formula; symmetry; system; theory; remark; result; experiment
W2GeSiO8; Imm2, No. 44; -; SevenNet-l3i5 (machine-learned potential); -; lowest optical-branch frequency at the BZ center (negative for an imaginary mode) 96.91 cm⁻¹; -
Sn3VS4Se4; P-3m1, No. 164; -1% uniaxial strain along [1-100]; PBE+D3(BJ); -; magnetization M 0.09 μB per atom; -
GeSi2; I-4m2, No. 119; +1% biaxial strain in the (001) plane, other dimensions held; Tersoff (force field); without LO-TO splitting; maximum zone-center phonon frequency (no LO-TO splitting) 500 cm⁻¹; -
Al3Cu8Ni; I-4m2, No. 119; on the lattice of NiCu8Sn3; DFT (r2SCAN); -; average DOS within approximately ±0.4 eV of the Fermi level 0.339 states/eV per atom; -
CdInAlO4; R3m; -1.5% uniaxial strain along [0001], other dimensions held; MACE-MPA-0 (machine-learned potential); without LO-TO splitting; maximum zone-center phonon frequency (no LO-TO splitting) 666 cm⁻¹; -
ordered W0.5Mo0.5O3; P4/n, No. 85; -1.5% uniaxial strain along [100]; vdW-DF-cx; -; average volume per atom 13.2 Å^3/atom; -
ZrCrCN; Cm, No. 8; -; DFT (PBEsol); -; average volume per atom 10.4 Å^3/atom; -
AlGaB2N4; Pmm2, No. 25; -; DFT (r2SCAN); doubtful; directionally averaged hole effective mass (harmonic mean) 1.166 m_e; -
AgAl3; Cmmm; -; DFT (PBEsol); -; longest Al–X distance (X = first-shell neighbor) 2.868 Å; -
TiPtSn; F-43m; on the lattice of TiPtGe; GW (G0W0@PBE); -; theoretical energy gap 1.19 eV; -
ordered InSe0.5S0.5; -; two-dimensional crystal; DFT (PBE); -; mean 2D Young's modulus 49.58 N/m; -
NbTiGe4; F222, No. 22; -; DFT (PBE); -; "lattice parameter a 5.053 Å; b lattice parameter 8.700 Å; lattice parameter c 8.886 Å; mass density 7.333 g/cm^3; mean NN distance 2.650 Å; minimum first-shell distance around Nb 2.669 Å"; -
TaLiO3; P4/mbm, No. 127; -; DFT-LDA; -; formation enthalpy -2.94 eV per atom; TaLiO3 (rhombohedral, R3c): formation enthalpy -1416 kJ/mol (powder, 298 K, oxide melt solution calorimetry with thermochemical cycle)
Pt3CoTiSi10; R3m, No. 160; -; vdW-DF; doubtful: it includes the strain energy of another functional's geometry; formation enthalpy -0.17 eV per atom; -
ZnCoO2; Cm, No. 8; -2% biaxial strain in the (001) plane; DFT (PBEsol); -; "longest O–X distance (X = first-shell neighbor) 1.981 Å; lattice strain perpendicular to the (001) planes 3.171 %"; -
ordered SnS1.5Se0.5; Cm, No. 8; -1.5% biaxial strain in the (100) plane; PBE+D3(BJ); -; lowest optical-branch frequency at the BZ center (negative for an imaginary mode) 64.69 cm⁻¹; -
Hf3N2; R3m, No. 160; -; vdW-DF-C09; -; average volume per atom 13.7 Å^3/atom; -
NiCu8Sb3; I-4m2; +1% uniaxial strain along [001], other dimensions held; DFT (PBE); -; average DOS within approximately ±0.4 eV of the Fermi level 0.370 states/eV per atom; -
SnPdCuAg; Pm, No. 6; -1.2% biaxial strain in the (100) plane; DFT (r2SCAN); -; "average DOS within approximately ±0.2 eV of the Fermi level 0.332 states/eV per atom; strain energy E_s 2.299 meV atom⁻¹; half-trace of the in-plane stress tensor (compression negative) -1.853 GPa"; -
GaB5P6; Cm, No. 8; -; MACE-MPA-0 (machine-learned potential); -; "G_VRH 73.87 GPa; polycrystalline Young's modulus (Hill) 186.0 GPa"; -
CdHg2; I4/mmm, No. 139; on the lattice of Hf2Cd; PET-OMAD-S (machine-learned potential); -; lowest optical-branch frequency at the BZ center (negative for an imaginary mode) 28.47 cm⁻¹; -
zinc-blende ZnSe; F-43m; -; GW (G0W0@PBEsol); -; theoretical energy gap 2.28 eV; band gap 2.69 eV
SrSiCO; P3m1; -; DFT (r2SCAN); -; "average DOS within approximately ±0.2 eV of the Fermi level 0.906 states/eV per atom; mean Fermi velocity ⟨v_F⟩ 1.529 10⁵ m/s"; -
AlIn5N6; P3m1, No. 156; -; B3LYP; -; theoretical energy gap 1.35 eV; -
GaSc2Y2N5; C2/m, No. 12; -; DFT (PBEsol); -; directionally averaged hole effective mass (harmonic mean) 0.468 m_e; -
GaInPAs; P3m1, No. 156; -1% uniaxial strain along [0001]; GLLB-SC; -; theoretical energy gap 0.61 eV; -
GaB4P5; Cm, No. 8; +2.4% biaxial strain in the (001) plane; DFT (PBEsol); -; average volume per atom 13.5 Å^3/atom; -
InCl; -; two-dimensional crystal, on the lattice of InBr; DFT (PBE); -; "mean NN distance 2.795 Å; geometric thickness (center to center of the outermost atoms) 3.186 Å; mean distance d_avg of the 5 nearest atoms from the Cl site 3.221 Å"; -
ZrHf3O8; P2/m; -; DFT-LDA; -; average volume per atom 12.2 Å^3/atom; -
ReMoW2S8; Imm2, No. 44; -; PBE+D3(BJ); -; "lattice parameter a 3.138 Å; b lattice parameter 24.20 Å; lattice parameter c 5.463 Å; mass density 7.258 g/cm^3; mean NN distance 2.396 Å; minimum first-shell distance around W 2.405 Å"; -
PbMgCa2Ge2; P-4m2, No. 115; P-4m2 order with 100% unlike pairs; DFT (PBEsol); -; average volume per atom 27.1 Å^3/atom; -
Zn2HfBa; P4/mmm, No. 123; -; DFT (PBEsol); -; theoretical energy gap 0.00 eV; -